DFT results

wurtzite AlAs, biaxially strained by +1.5% in the (0001) plane by LDA (remark: without LO-TO splitting) => top zone-centre optical mode 357 cm^-1; vs experimental value: unstrained AlAs (zinc blende, F-43m): highest zone-centre phonon 363 cm⁻¹ (Raman)
WMo4 intermetallic (No. 87), biaxially strained by +1.5% in the (100) plane by EAM (force field) => total energy per atom referenced to zero strain 10.54 meV atom⁻¹, half-trace of the in-plane stress tensor (compression negative) 6.987 GPa
ytterbium hydride (YbH2) (No. 62), uniaxial strain ∥ [100]: -1% by HSE06 (remark: 4f levels left out) => calculated bandgap 3.7 eV
indium sulfide (InS) (No. 58) by r2SCAN (remark: doubtful) => length of lattice vector a 4.715 Å; vs experimental value: a = 4.443, b = 10.642, c = 3.94 Å (diffraction, on the paper's own axes)
rock salt PbSe (No. 225) by PBEsol (remark: doubtful: the gap is so narrow that the bands may be inverted) => conduction-band effective mass 0.11 m₀; vs experimental value: electron mass 0.3 m_e (NaCl type, 300 K, density-of-states)
GeSiO4 (No. 7), +1.5% strain along the [010] axis, no transverse cell relaxation by PBEsol => conduction-band effective mass 0.61 m₀
lead titanium oxide (Pb3TiO5) (No. 140) by MACE-MPA-0 (machine-learned potential) => min. optical phonon freq. at Γ (imag. as negative) -155.3 cm^-1
Hg3S2Se (No. 119) by LDA => compression modulus 62 GPa
CsSnBrCl2 (No. 123) by PET-MAD-S 1.6 (machine-learned potential) => formation energy from the elements -1.6 eV/atom
copper lithium antimonide (CuLi2Sb) (No. 225), same cell size and shape as NaLi2Sb by SCAN => D(E) averaged from about 0.2 eV below to about 0.2 eV above EF 0.374 states/eV per atom, average band velocity magnitude at EF 5.696 10⁵ m/s, largest atomic spin magnetic moment 0.000 μ_B
WAl4 (Cm), +0.5% biaxial strain in the (010) plane by PBE => maximum distance from W to its first-shell neighbors 2.848 Å, strain component in the direction normal to (010) -0.267 %
Ge3Si (No. 186) by r2SCAN => min. optical phonon freq. at Γ (imag. as negative) 55.44 cm^-1
PbTiO4 (Cmmm), +1.2% biaxial strain in the (001) plane by PBE => calculated bandgap 0.7 eV
zirconium aluminum carbide (Zr4Al3C6) (No. 194) by PBE (remark: doubtful: it includes the strain energy of another functional's geometry) => formation energy from the elements -0.7 eV/atom
Mg2Cl3Br (P-6m2) by PBE => atomic volume 28 Å³/atom
bismuth telluride (Bi2Te) (No. 164), same cell size and shape as Sb2Te by r2SCAN => calculated bandgap 0.0 eV
indium gallium aluminum antimonide (InGaAlSb3) (No. 156), +4.5% shear deformation between [1-100] and [0001] by PBE => total energy per atom referenced to zero strain 4.427 meV atom⁻¹, shear stress τ 1.001 GPa
cubic perovskite BaBiO3 by PBE => atomic volume 17 Å³/atom; vs experimental value: BaBiO3 (C2/m): volume 16.51 Å³/atom (diffraction)
palladium cadmium phosphide (Pd3Cd3P2) (No. 6) by PBE => D(EF) 0.476 states/eV per atom
Sn2Ge3Si3 (Cm) by PET-OMat-S (machine-learned potential) (remark: without LO-TO splitting) => top zone-centre optical mode 401 cm^-1
27R-SiC (No. 160), uniaxial strain ∥ [1-100]: +2% by PBEsol => conduction-band effective mass 0.38 m₀; vs experimental value: unstrained SiC (phase not stated): electron mass 0.6 m_e
niobium titanium oxide (NbTi3O8) (No. 12), biaxially strained by +2.4% in the (001) plane by GFN1-xTB (tight binding) => atomic volume 10 Å³/atom
MgCdZn2O4 (Pm), +3.6% uniaxial strain along [010] by PBE => maximum distance from Mg to its first-shell neighbors 2.038 Å, mean strain normal to the load axis -1.266 %
Na2SnCSiO7 (No. 11) by MACE-MPA-0 (machine-learned potential) => formation energy from the elements -2.1 eV/atom
LaSbAl2O6 (No. 155) by LDA (remark: doubtful: it includes the strain energy of another functional's geometry) => formation energy from the elements -2.9 eV/atom
wurtzite ZnSe (P63mc) by PBE => compression modulus 56 GPa; vs experimental value: ZnSe (F-43m): bulk modulus 62.4 GPa
YSc2N3 (C2/m), +0.5% biaxial strain in the (001) plane by MACE-MPA-0+D3(BJ) (machine-learned potential) => total energy per atom referenced to zero strain 0.832 meV atom⁻¹, half-trace of the in-plane stress tensor (compression negative) 2.146 GPa
Al2PAs (No. 160) by HSE06@PBE => calculated minimum direct band gap 2.904 eV
AgBGe (No. 194) by MACE-MPA-0 (machine-learned potential) (remark: doubtful: it relaxed to a cell whose proportions differ from the given one's by over 8%) => compression modulus 112 GPa
zinc aluminum sulfide (ZnAl2S4) (No. 227), uniaxial strain ∥ [110]: +0.8% by HSE06@PBE => calculated bandgap 3.3 eV; vs experimental value: unstrained ZnAl2S4 (Fd-3m): band gap 3.5 eV (single crystal, 300 K, optical absorption edge)
MgNi2V2O8 (P21/c) by r2SCAN => magnetic moment per atom 0.3 μ_B/atom
SiSn (No. 166) by SevenNet-0 (machine-learned potential) (remark: without LO-TO splitting) => top zone-centre optical mode 405 cm^-1